Simulation summary

crystal; symmetry; theory; energy of formation [eV per atom]; measured
ScIr2; Cmmm, No. 65; DFT-r2SCAN; -0.72; ScIr2 (Fd-3m): formation enthalpy = -198.9 kJ/mol (powder, direct synthesis calorimetry)
Zr2Nb4Mn12Ga9C9; C2/m, No. 12; DFT-r2SCAN; -0.33; -